{"compound": "ordered W0.25Mo0.75S0.25Se1.75", "space_group": "Pm", "method": "DD-PBE0", "calculated maximum gap around the Fermi energy [eV]": 1.291, "calculated energy separation between the highest filled and lowest empty states [eV]": 1.291}
{"compound": "GaKSb4", "space_group": "Pnma", "system": "substitutional Al on the Ga site, 1 of 8 replaced", "method": "HSE06 hybrid DFT", "calculated maximum gap around the Fermi energy [eV]": 0.794, "calculated energy separation between the highest filled and lowest empty states [eV]": 0.794}
{"compound": "As2Cu3Fr3", "space_group": "R-3m", "system": "substitutional Sn on the As site, 1 of 8 replaced", "method": "DD-r²SCANH", "remark": "doubtful", "calculated maximum gap around the Fermi energy [eV]": 1.015}
{"compound": "O4ScTa", "space_group": "P21", "method": "PBE0", "calculated maximum gap around the Fermi energy [eV]": 5.426, "calculated energy separation between the highest filled and lowest empty states [eV]": 5.426}
{"compound": "Fr4ClBr3", "space_group": "Pm-3m", "system": "neutral Br interstitial, 32-atom cell", "method": "DD-RSH-CAM", "calculated maximum gap around the Fermi energy [eV]": 3.731, "calculated energy separation between the highest filled and lowest empty states [eV]": 2.726, "total spin moment ms of the cell [μB]": 1, "maximum spin magnetic moment on a single atom [μB]": 0.517}
{"compound": "ordered WS1.5Se0.5", "space_group": "P21/m", "method": "GFN1-xTB (tight binding)", "remark": "doubtful: it relaxed to a cell whose proportions differ from the given one's by over 8%", "calculated maximum gap around the Fermi energy [eV]": 1.641, "calculated energy separation between the highest filled and lowest empty states [eV]": 1.641}
{"compound": "CaNiO8Sc4", "space_group": "R3m", "method": "HSE06 hybrid DFT", "calculated maximum gap around the Fermi energy [eV]": 4.886, "calculated energy separation between the highest filled and lowest empty states [eV]": 4.886, "maximum spin magnetic moment on a single atom [μB]": 1.734}
{"compound": "BF5Zn", "space_group": "C2/c", "system": "substitutional Cd on the Zn site, 1 of 4 replaced", "method": "DFT-LDA", "calculated maximum gap around the Fermi energy [eV]": 4.804, "calculated energy separation between the highest filled and lowest empty states [eV]": 4.804}
{"compound": "ordered In0.2Ga0.8N", "space_group": "Cm", "system": "neutral Ga-site vacancy (site 1 of 4), cell size N_atoms = 30", "observed": "In0.2Ga0.8N (alloy, P63mc): band gap = 2.58 eV (film, 51 nm, band-edge photoluminescence peak)", "method": "HSE06 hybrid DFT", "remark": "doubtful", "calculated maximum gap around the Fermi energy [eV]": 0.568}
{"compound": "CdPb2Se2Te", "space_group": "P-3m1", "method": "HSEsol", "calculated maximum gap around the Fermi energy [eV]": 0.888, "calculated energy separation between the highest filled and lowest empty states [eV]": 0.888}
{"compound": "O2Si", "space_group": "P6322", "system": "substitutional Be on the Si site, 1 of 12 replaced", "observed": "undoped O2Si (phase not stated): band gap = 9.0 eV (300 K)", "method": "HSE06 hybrid DFT", "remark": "doubtful: the cell's symmetry or starting geometry may have kept it from a lower structure", "calculated maximum gap around the Fermi energy [eV]": 5.395, "calculated energy separation between the highest filled and lowest empty states [eV]": 1.283, "maximum spin magnetic moment on a single atom [μB]": 0.454}
{"compound": "ordered Cd0.6Zn0.4Se0.4Te0.6", "space_group": "Cm", "method": "HSE06 hybrid DFT", "calculated maximum gap around the Fermi energy [eV]": 1.220, "calculated energy separation between the highest filled and lowest empty states [eV]": 1.220}
{"compound": "Lu2O7SeV2", "space_group": "P1", "system": "middle one of the dopant pairs", "method": "DD-RSH-CAM", "calculated maximum gap around the Fermi energy [eV]": 3.080, "calculated energy separation between the highest filled and lowest empty states [eV]": 3.080}
{"compound": "M-type O4TaY", "system": "substitutional Ru on the Ta site, 1 of 4 replaced", "observed": "undoped O4TaY (C2/c): optical gap = 5.0 eV (single crystal, absorption edge from Tauc plots of polarized transmittance)", "method": "HSE06 hybrid DFT", "calculated maximum gap around the Fermi energy [eV]": 2.393, "calculated energy separation between the highest filled and lowest empty states [eV]": 2.393, "total spin moment ms of the cell [μB]": 3, "maximum spin magnetic moment on a single atom [μB]": 2.054}
{"compound": "NiWO4", "space_group": "C2/m", "observed": "NiWO4 (P2/c): ordered moment = 2.25 μB (for Ni, by neutron diffraction, on a single crystal); NiWO4 (wolframite, P2/c): band gap = 2.97 eV", "method": "HSE06 hybrid DFT", "calculated maximum gap around the Fermi energy [eV]": 4.617, "calculated energy separation between the highest filled and lowest empty states [eV]": 4.617, "maximum spin magnetic moment on a single atom [μB]": 1.732}
{"compound": "half-Heusler GePtTi", "space_group": "F-43m", "system": "substitutional Mg on the Ti site, 1 of 8 replaced", "method": "HSE06 hybrid DFT", "calculated maximum gap around the Fermi energy [eV]": 1.206, "calculated energy separation between the highest filled and lowest empty states [eV]": 0.000}